First-principles data

With HSE06 hybrid DFT, we obtain for orthorhombic HgIBr [Pmmn] a calculated minimum direct band gap of 1.95 eV. When HgIBr (alloy, Cmc21) is measured, the band gap is 2.7 eV (approximate absorption edge from UV-vis diffuse reflectance).